DFT results

Crystal & Space group & Case & Functional & Remark & Net moment [μB per atom] & experiment \\
\hline
VPd3 & Pm-3m & +2.4% biaxial strain in the (111) plane & optB88-vdW & not the ground state & 0.32 & - \\
hafnium zirconium molybdenum selenide (Hf2ZrMoSe8) & C2/m & - & r²SCAN+rVV10 & not the ground state; doubtful: two programs disagree under rVV10 & 0.17 & - \\
MoVTe4 & P-6m2 & -3% uniaxial strain along [1-100] & LDA & - & 0.15 & - \\
Mg2Eu2SiGe & Pmc2_1 & - & HSE06 & - & 2.33 & - \\
DyFe2O6 & P-31m & - & HSE06 & - & 0.00 & - \\
silver iron oxide (AgFeO2) & I-42d & - & PBEsol+SOC & - & 0.00 & - \\
intermetallic Gd3Pd2Rh4In3 & Imm2 & - & HSE06 & - & 1.79 & - \\
sodium cerium osmium hydride (NaCeOsH6) & F-43m & P = 8 GPa & LDA & - & 0.11 & - \\
NaFePb2O6 & R3 & - & PBEsol+SOC & - & 0.26 & - \\
intermetallic CrCu3 & Pm-3m & - & optB86b-vdW & - & 0.00 & - \\
Fe3Co2Ni & P2/m & - & LDA & - & 1.93 & - \\
iron rhodium germanide (Fe3Rh4Ge) & P4/mmm & P = 8 GPa & PBEsol & - & 1.46 & - \\
vanadium selenide (VSe2) & R3m & P = 4 GPa & HSE06+D3(BJ) & - & 0.33 & - \\
silver manganese indium telluride (AgMnInTe3) & P1 & -1.5% (100) biaxial strain & WC & - & 0.00 & - \\
2H-VTe2 & - & - & r²SCAN+D3(BJ)+SOC & - & 0.34 & - \\
cesium erbium sulfide (CsErS2) & R-3m & -2.4% (0001) biaxial strain & LDA+U & - & 0.75 & - \\
cubic FeCaO3 & - & - & v2-sregTM & - & 0.69 & - \\
CuSiO3 & Pmma & +0.5% biaxial strain in the (001) plane & vdW-DF-C09 & not the ground state & 0.20 & - \\
intermetallic Ti4NbCo5 & P4/mmm & P = 3 GPa & PBEsol & - & 0.17 & - \\
lithium iron hafnium oxide (LiFeHf2O6) & R3 & in the LiFeTi2O6 lattice & PBEsol & - & 0.50 & - \\
intermetallic MnFe5 & F-43m & P = 5 GPa & optB88-vdW & - & 2.28 & - \\
Ba6CoNi2Ge3 & Cm & - & LDA & - & 0.00 & - \\
antiperovskite PtMn3N & - & - & optB88-vdW+SOC & not the ground state & 1.94 & - \\
CaVO3 & Cmcm & - & PBEsol+SOC & - & 0.20 & - \\
strontium molybdenum fluoride (SrMoF6) & I4/m & uniaxial [110] strain of +2%, laterally clamped & PBEsol & - & 0.25 & - \\
nickel silver antimonide (Ni6AgSb) & P-6m2 & - & LDA & - & 0.00 & - \\
rhombohedral AlPrO3 & - & - & rMS-RPBEl & doubtful: the cell isn't fully relaxed & 0.40 & - \\
MnNi5 & Cmmm & - & MS-B86bl & - & 1.14 & - \\
TiFeCoSi & F-43m & -0.75% biaxial strain in the (001) plane & WC & - & 0.25 & unstrained TiFeCoSi (F-43m): saturation moment per atom 0.3108 μB (magnetometry) \\
NiCN2 & P-6m2 & - & PBEsol & - & 0.00 & - \\
Nd2BiO2 & I4/mmm & - & r²SCAN & - & 1.24 & - \\
intermetallic CoMn7 & Fm-3m & - & AM05 & doubtful & 0.07 & - \\